First-principles data

Within r2SCAN, Na5SrNbP4 (space group Cc) is found to have an abs(C<sub>Q</sub>) for Nb of 13.0 MHz and a highest nuclear quadrupole resonance frequency of niobium of 2.13 MHz.

Within r2SCAN, tetragonal titanium oxydifluoride (space group P4/mmm, #123) is found to have a computed E<sub>gap</sub> of 2.58 eV. In experiments on TiOF2 (cubic, Pm-3m), the band gap is 2.97 eV (powder, UV-Vis diffuse reflectance).

monoclinic BiSn<sub>2</sub>In<sub>8</sub> (space group C2/m, #12) was studied in r2SCAN, where its calculated density equals 7.39 g/cm³.

Within r2SCAN, orthorhombic Ga<sub>3</sub>NiSr<sub>2</sub> (space group Pmm2, #25) is found to have a bare intraband plasma frequency ħω_p of 4.14 eV, a minimum Drude plasma frequency over polarization directions of 2.89 eV, a lowest plasmon energy ħω_pl of 11.54 eV, a −ε′/ε″ (633 nm) of 0.60, a total solar absorptance of an opaque surface of 41 % and a visible transmittance T<sub>vis</sub> at a film thickness of 10 nm of 42 %.

Within r2SCAN, rhombohedral Au<sub>3</sub>K<sub>4</sub>I (space group R-3m, #166) is found to have an EFG tensor eigenvalue V<sub>zz</sub> for I of -0.67 ×10²¹ V/m², an electric field gradient asymmetry η at the iodine nucleus of 0.00, an abs(C<sub>Q</sub>) for I of 11.2 MHz and a highest nuclear quadrupole resonance frequency of iodine of 3.36 MHz.

rhombohedral AgTiB (space group R-3m, #166) was studied in r2SCAN, where its Ti 3d contribution to N(E<sub>F</sub>) in states per eV per Ti atom equals 0.94, its Ag 4d contribution to N(E<sub>F</sub>) in states per eV per Ag atom equals 0.057 and its B 2p contribution to N(E<sub>F</sub>) in states per eV per B atom equals 0.052.

Within r2SCAN, orthorhombic Ga<sub>2</sub>TaZr (space group Pnma, #62) is found to have an electron occupation of the 4p subshell per gallium atom of 2.3 and an occupied Ga 4p band center relative to the Fermi level of -3.13 eV.

Within r2SCAN, Mg4Pd2Zn3 (space group P-3m1) is found to have a dip position in the reflection spectrum of 720 nm and a dip reflectivity R<sub>dip</sub> of 57 %.

monoclinic Al<sub>3</sub>Y<sub>2</sub>Ge<sub>2</sub> (space group C2/m, #12) was studied in r2SCAN, where its volume equals 19.8 Å³ per atom.

triclinic C<sub>8</sub>H<sub>10</sub>N<sub>2</sub>O<sub>4</sub> (space group P-1, #2) was studied in r²SCAN+rVV10 shifted to the HSE06 gap, where its refractive index n at 29° from [100] (λ = 589 nm) equals 1.51, its refractive index at 589 nm at 35° to the c axis equals 1.83 and its refractive index at 589 nm in a direction 20° from the b axis equals 1.87.

Within HSE06, BaNiP2O7 (space group P-1) is found to have a computed E<sub>gap</sub> of 5.13 eV.

YAuZn2Al (space group Imm2) was studied in r2SCAN, where its hyperbolic window width equals 0.00 eV and its average interband dielectric loss factor ε″ over the 800–2500 nm band equals 30.